Simulation summary

Cu5AlTe4 (space group #111) by r2SCAN -> atomic volume 22 A^3/atom
AgMoPO4F2 (space group #2) by r2SCAN+rVV10 -> atomic volume 13 A^3/atom
tetragonal TlInTe2 by r2SCAN+rVV10 -> atomic volume 33 A^3/atom; vs experimental value: volume 32.38 Å³/atom (diffraction)
CaIn2TiO6 (space group #62) by r2SCAN -> atomic volume 12 A^3/atom
AlGe5 (space group #2) by r2SCAN -> atomic volume 23 A^3/atom
ScMnInBi3 (space group #160) by r2SCAN+rVV10 -> atomic volume 30 A^3/atom
In2MoO5 (space group C2/c) by r2SCAN+U -> atomic volume 13 A^3/atom
Ba4IrO7 (space group #5) by r2SCAN -> atomic volume 17 A^3/atom
Bi2Pa2NpHfO12 (space group C2/m) by r2SCAN -> atomic volume 13 A^3/atom
Ag3ScO3 (space group P63/mmc) by r2SCAN -> atomic volume 14 A^3/atom
CuNi3O4 (space group I4/mmm) by r2SCAN+U -> atomic volume 9 A^3/atom
Ni2SeS (space group #160) by r2SCAN+rVV10 -> atomic volume 15 A^3/atom
ScB3S6 (space group #14) by r2SCAN+rVV10 -> atomic volume 17 A^3/atom
Ti4Mn2Al (space group #166) by r2SCAN -> atomic volume 16 A^3/atom
Co10Ge3Si3 (space group #189) by r2SCAN -> atomic volume 12 A^3/atom
Sr3La3Al3Ti2ReO18 (space group #1) by HSE06 -> atomic volume 11 A^3/atom